First-principles data

[TASK] pyrite-type N2Si: calculated largest E_g near the Fermi energy = 6.244 eV, calculated energy of the lowest unoccupied state relative to the highest occupied state = 6.244 eV
[PBEsol0] CdHgZn6Se8 (space group P-42m), neutral Cd interstitial, 32-atom cell (remark: doubtful): calculated largest E_g near the Fermi energy = 0.823 eV
[r²SCANh] Fe2K2O5Rb4 (space group Cm): calculated largest E_g near the Fermi energy = 2.563 eV, calculated energy of the lowest unoccupied state relative to the highest occupied state = 2.563 eV, maximum local spin moment = 3.359 μB
[r²SCAN+rVV10] In2N8Sc3Y3 (space group P2/m), neutral missing N atom (V_N) (next to 1 In, 2 Sc and 3 Y), periodic cell with 32 atoms: calculated largest E_g near the Fermi energy = 0.669 eV, calculated energy of the lowest unoccupied state relative to the highest occupied state = 0.000 eV
[HSE] AlFeLa2O6 (space group R-3) (remark: not the ground state): calculated largest E_g near the Fermi energy = 3.621 eV, calculated energy of the lowest unoccupied state relative to the highest occupied state = 3.621 eV, maximum local spin moment = 4.197 μB
[CAM-B3LYP] F6FeGaRb (space group P312) (remark: doubtful): calculated largest E_g near the Fermi energy = 6.851 eV
[DD-r²SCANH] hexagonal GaInO3, In-site Ir (Ir_In), 1 of 8 replaced (remark: doubtful): calculated largest E_g near the Fermi energy = 2.634 eV [experiment: undoped GaInO3 (β-Ga2O3 type, C2/m): band gap 3.3 eV (approximate)]
[rVV10] HfS3 (space group P2_1/m), Hf-site Mg (Mg_Hf), x_Mg = 12.5% (remark: doubtful: the cells may be in different spin or electronic states, so their differences needn't come from the stated change): calculated largest E_g near the Fermi energy = 0.945 eV, calculated energy of the lowest unoccupied state relative to the highest occupied state = 0.171 eV [experiment: undoped HfS3 (P21/m): band gap 1.95 eV]